Simulation summary

Task: estimate the r2SCAN+U result for Rb₃Mn₂AuF₁₂ [No. 25].
Answer: calculated smallest direct gap 0.82 eV

Task: estimate the hybrid DFT (HSE06) result for Hf₄Nb₂O₁₃ [No. 46].
Answer: calculated smallest direct gap 3.56 eV, ρ_calc 9.17 g cm⁻³ and E_compound − E_competing phases 30 meV atom⁻¹

Task: estimate the hybrid DFT (HSE06) result for MgZn₄Te₅ [No. 82].
Answer: calculated smallest direct gap 2.50 eV

Task: estimate the r2SCAN+rVV10 result for Cs2LiCo(CN)6 [Fm-3m].
Answer: calculated smallest direct gap 4.85 eV

Task: estimate the HSEsol result for Cs2SiAs2 [Ibam].
Answer: calculated smallest direct gap 2.18 eV, ρ_calc 4.25 g cm⁻³ and E_compound − E_competing phases -115 meV atom⁻¹

Task: estimate the vdW-DF-cx result for SrCaSeS [No. 99].
Answer: calculated smallest direct gap 2.09 eV

Q: What does hybrid DFT (HSE06) give for CaWO₄ (calcium tungsten oxide) [No. 63]?
A: The calculated smallest direct gap is 6.48 eV.

Q: What does hybrid DFT (HSE06) give for RbLiAu2Te2 [Cmme]?
A: The calculated smallest direct gap is 1.97 eV.

Task: estimate the hybrid DFT (HSE06) result for MgCoIO6 [P312].
Answer: calculated smallest direct gap 4.37 eV

Task: estimate the hybrid DFT (HSE06) result for KGeI₃ (potassium germanium iodide) [No. 11].
Answer: calculated smallest direct gap 2.89 eV

Task: estimate the r2SCAN+U+rVV10 result for CoThI₆ [No. 163].
Answer: calculated smallest direct gap 2.24 eV

When Hg2GeSe4 (I-4) is measured, the band gap is 1.17 eV (low-temperature tetragonal), the optical gap is 1.17 eV (at an unstated temperature, by diffuse reflectance) and the density is 7.2 g/cm³ (tetragonal, low-temperature modification, calculated from X-ray cell).
Task: estimate the HSEsol result for Hg2GeSe4 [I-4].
Answer: calculated smallest direct gap 1.21 eV, calculated band-gap energy (incl. SOC) 1.08 eV, ρ_calc 7.20 g cm⁻³ and E_compound − E_competing phases -13 meV atom⁻¹